First-principles data

DFT-PBEsol predicts that TiMn₄Al (No. 216) ((111) plane strained biaxially by -4.5%) has a V/N of 11.5 Å^3/atom.
r2SCAN+D3(BJ)-ATM gives Y₃ScO₆ (No. 146) (under uniaxial strain of +0.8% in the [0001] direction) a V/N of 13.7 Å^3/atom.
DFT-PBEsol gives TiRu₃ (No. 139) a V/N of 13.8 Å^3/atom.
PET-MAD-S 1.6+D3(BJ) (machine-learned potential) gives Cd5Hg2STe6 (Cm) a V/N of 33.1 Å^3/atom.
HSE06+D3 predicts that C₄H₅IN₂O (No. 2) ((010) plane strained biaxially by -1.5%) has a V/N of 12.0 Å^3/atom. Experiment gives unstrained C4H5IN2O (P-1) a volume of 12.42 Å³/atom (296 K, diffraction).
DFT-r2SCAN predicts that Ca2CrN3 (P-1) has a V/N of 13.6 Å^3/atom. As measured, it has a volume of 13.78 Å³/atom (173 K, diffraction).
DFT-r2SCAN predicts that FeRh₃Ni₃ (No. 107) (remark: doubtful) has a V/N of 12.4 Å^3/atom.
DFT-HSE06 gives Ca₂Ir₄InGe₃ (No. 115) (under uniaxial strain of -3.6% in the [001] direction) a V/N of 18.5 Å^3/atom.
DFT-PBEsol predicts that CrN (No. 139) has a V/N of 8.5 Å^3/atom. When CrN (Fm-3m) is measured, the volume is 8.92 Å³/atom (diffraction).
DFT-r2SCAN predicts that PtNiSi (No. 129) has a V/N of 12.6 Å^3/atom.
DFT-r2SCAN predicts that VMoO₂ (No. 166) has a V/N of 10.6 Å^3/atom.
revTPSS predicts that CdSe (No. 160) has a V/N of 29.2 Å^3/atom. When CdSe (P63mc) is measured, the volume is 28.05 Å³/atom (diffraction).
DFT-PBEsol gives UPt2Sn (P63/mmc) (+0.8% biaxial strain in the (0001) plane) a V/N of 21.2 Å^3/atom.
DFT-PBEsol gives Ti3CrB4 (R-3m) a V/N of 10.5 Å^3/atom.
DFT-r2SCAN gives TaAsP (P2/c) (-1.6% uniaxial strain along [010]) a V/N of 16.8 Å^3/atom.
PET-OMat-S (machine-learned potential) gives Cr2RhCu (P4/mmm) a V/N of 12.3 Å^3/atom.
r2SCAN+D3(BJ) gives C₆H₅ClN₂O₂ (No. 7) (external pressure of 1.5 GPa) a V/N of 9.5 Å^3/atom. When C6H5ClN2O2 (Pc) at ambient pressure is measured, the volume is 11.31 Å³/atom (293 K, diffraction).
DFT-PBEsol predicts that WRu₂Ga (No. 123) has a V/N of 13.9 Å^3/atom.
r2SCAN+rVV10 predicts that C₁₀H₁₀FeN₄O₁₀ (No. 2) has a V/N of 9.6 Å^3/atom. In experiments on it, the volume is 10.39 Å³/atom (298 K, diffraction).
PET-MAD-S 1.6 (machine-learned potential) gives CuAgB₂Se₄ (No. 82) ((001) plane strained biaxially by +0.5%) a V/N of 18.1 Å^3/atom.
rev-vdW-DF2 predicts that WNbSeTe₃ (No. 156) has a V/N of 24.9 Å^3/atom.
DFT-r2SCAN gives Al2RuCu2 (I4/mmm) a V/N of 12.7 Å^3/atom.
HSE06+D3 predicts that alpha-KrF₂ (No. 139) (external pressure of 0.5 GPa) has a V/N of 19.1 Å^3/atom.
DFT-r2SCAN predicts that Ti₂CoSb (No. 11) has a V/N of 17.0 Å^3/atom.